According to MACE-MPA-0 (machine-learned potential), Pr2TiAlO6 (R-3) has a volume of 11.6 Å³/atom.

At the DFT-PBEsol level, zinc-blende CdTe (F-43m) shows a volume of 34.2 Å³/atom. Experimentally, it has a volume of 34.01 Å³/atom (diffraction).